First-principles data

Compound  Symmetry  Case  Theory  V/N [Å3/atom]  lab value
AlCuBeSe3  Cm  -  r²SCAN  20.1  -
TeO2  C2  (100) in-plane biaxial strain of -3%  r2SCAN+SOC  15.6  unstrained TeO2 (P41212): volume 14.66 Å³/atom (diffraction)
LiMgHgSb  F-43m  -  PET-OMat-S (machine-learned potential)  22.2  -
Li2NaAs  R3m  -  PBEsol  20.6  -
PdGeS4  P2/m  2 GPa  rVV10  19.2  -
ZnAuZr  I4mm  -  MS-B86bl  17.7  -
BaAl2O4  Ama2  -  MACE-MPA-0 (machine-learned potential)  15.5  BaAl2O4 (P6322): volume 14.82 Å³/atom (diffraction)
PbSi2CGe2  P3m1  -  PBEsol+D3(BJ)  20.0  -
AuAl  Pnma  -  PET-OMat-S (machine-learned potential)  17.5  -
Mg2CdZnTe4  Cm  -0.75% uniaxial strain along [010]  PBEsol  32.1  -
SrRu2O6  P-31m  +0.8% biaxial strain in the (10-10) plane  PET-MAD-S 1.6 (machine-learned potential)  13.8  -
xenotime-type LuAsO4  -  6 GPa  r²SCAN  12.1  LuAsO4 (I41/amd) at ambient pressure: volume 12.53 Å³/atom (diffraction)
LiRh2In  Fm-3m  -  r²SCAN  14.8  -
ZnRu3V2  P4/mmm  -1.6% uniaxial strain parallel to [001]  HSE06  13.2  -
In4P3Sb  Pmm2  -  HSE06  27.8  -
As4O2S2TeSe  Cm  -  r2SCAN+D3(BJ)  20.9  -
Pb2SeTe  R3m  -  PBEsol  39.9  -
SrMgGa2  Fm-3m  -  r²SCAN  23.5  -
Hf2CaSrO6  Imm2  -  r²SCAN  13.3  -
ZnCu2Zr  Fm-3m  -  PBEsol  14.3  volume 14.75 Å³/atom (diffraction)
RhBiI6  C2  -2.25% uniaxial strain parallel to [100]  r2SCAN+D3(BJ)  38.4  -
Ru2MnNb  P4/mmm  -  PBEsol  14.2  -
CdMg2ZnSeTe3  Amm2  -  PET-MAD-S 1.6 (machine-learned potential)  31.0  -
D022 VPt3  I4/mmm  +1.5% uniaxial strain along [110]  SOGGA11  14.8  unstrained VPt3 (I4/mmm): volume 14.36 Å³/atom (diffraction)